DFT results

Crystal & Symmetry & Case & Functional & Remark & Result & observed \\
\hline
K2GeF6 & Fm-3m & - & hybrid DFT (HSE06) & - & calculated minimum direct energy gap 8.769 eV & - \\
orthorhombic Mg₂Zn₃S₅ & Imm2, No. 44 & +0.5% uniaxial strain along [010] & hybrid DFT (HSE06) & - & calculated minimum direct energy gap 3.660 eV; strain energy per atom 0.072 meV/atom; applied uniaxial stress (σ > 0 for tension) 0.381 GPa & - \\
orthorhombic SbNO₂F₆ & Cmmm, No. 65 & - & DD-r²SCANH & - & calculated minimum direct energy gap 10.09 eV; median energy of optical excitations 18.92 eV & - \\
orthorhombic Cd₂PtO₄ & Cmmm, No. 65 & - & PBE0-1/3 & doubtful & calculated minimum direct energy gap 3.536 eV & - \\
K2NiF4-type Ca₂GeO₄ & - & +1.5% biaxial strain in the (001) plane & TASK & - & calculated minimum direct energy gap 5.379 eV & - \\
α-cristobalite SiO₂ & - & - & HSE06@PBE & - & calculated minimum direct energy gap 7.527 eV & SiO2 (P42/mnm): optical gap = 8.75 eV (single crystal, 290 K, optical absorption threshold) \\
trigonal Sn₂Pb₂SeTe₃ & P3m1, No. 156 & - & vdW-DF-C09 & doubtful: the gap is so narrow that the bands may be crossed or inverted & calculated minimum direct energy gap 0.221 eV & - \\
monoclinic AlGa₃S₄I₄ & Cm, No. 8 & - & DSH & - & calculated minimum direct energy gap 3.044 eV & - \\
half-Heusler NbIrGe & - & - & hybrid DFT (HSE06) & - & calculated minimum direct energy gap 1.956 eV; polycrystalline shear modulus in the Voigt-Reuss-Hill approximation 91.36 GPa; VRH Young's modulus 240.1 GPa; second-order elastic constant C11 307.9 GPa; second-order elastic constant C12 168.5 GPa; second-order elastic constant C44 109.5 GPa & - \\
Cu6V2S4TeSe3 & Cm & +1% biaxial strain in the (001) plane & DFT (r2SCAN) & - & calculated minimum direct energy gap 1.022 eV & - \\
Na2SiMoN4 & I-4 & - & hybrid DFT (HSE06) & - & calculated minimum direct energy gap 3.722 eV; polycrystalline shear modulus in the Voigt-Reuss-Hill approximation 50.98 GPa; VRH Young's modulus 127.3 GPa; second-order elastic constant C11 160.2 GPa; second-order elastic constant C12 28.68 GPa; second-order elastic constant C13 65.20 GPa & - \\
trigonal BaB₂F₈ & P3̄m1, No. 164 & - & hybrid DFT (HSE06) & - & calculated minimum direct energy gap 10.15 eV & - \\
monoclinic C₄H₁₁NO₂ & P2₁/c, No. 14 & at 1.5 GPa & DD-r²SCANH & - & calculated minimum direct energy gap 9.225 eV & - \\
MgScAlHfO6 & R3 & on the lattice of MgAlGaHfO6 & hybrid DFT (HSE06) & - & calculated minimum direct energy gap 6.567 eV & - \\
GeS2 & I-42d & +1% biaxial strain in the (100) plane & DD-RSH-CAM & - & calculated minimum direct energy gap 4.537 eV & - \\
triclinic C₁₈H₁₂P₄ & P1̄, No. 2 & at 3 GPa & DFT (LDA) & - & calculated minimum direct energy gap 0.407 eV & - \\
monoclinic Cd₂Hg₂ZnSe₃S₂ & Cm, No. 8 & - & TPSSh & - & calculated minimum direct energy gap 0.809 eV & - \\
tetragonal Y₃Sc₂Ga₂N₇ & I4/mmm, No. 139 & on the lattice of Y3Sc2In2N7 & hybrid DFT (HSE06) & - & calculated minimum direct energy gap 1.087 eV & - \\
delafossite CuGaO₂ & R3̄m, No. 166 & +1.12% shear strain between [1-100] and [0001] & B3LYP & - & calculated minimum direct energy gap 4.098 eV & unstrained CuGaO2 (Pna21): band gap = 1.47 eV (powder, diffuse reflectance absorption edge) \\
rhombohedral Cd₂Hg₃S₅ & R3m, No. 160 & - & hybrid DFT (HSE06) & - & calculated minimum direct energy gap 0.928 eV & - \\
trigonal HfPt₂S₆ & P3̄1m, No. 162 & - & GW (G0W0 from r²SCAN) & - & calculated minimum direct energy gap 2.162 eV & - \\
ZnSiO3 & Ibam & - & DD-r²SCANH & doubtful: a label or description may not fit the structure that was computed & calculated minimum direct energy gap 7.953 eV & - \\
monoclinic HfTiS₃Se & Cm, No. 8 & - & GW (G0W0 from HSE06) & - & calculated minimum direct energy gap 1.209 eV & - \\
triclinic C₄H₅NO₄S & P1̄, No. 2 & +2% biaxial strain in the (100) plane & GW (G0W0 from r²SCAN) & - & calculated minimum direct energy gap 6.660 eV & - \\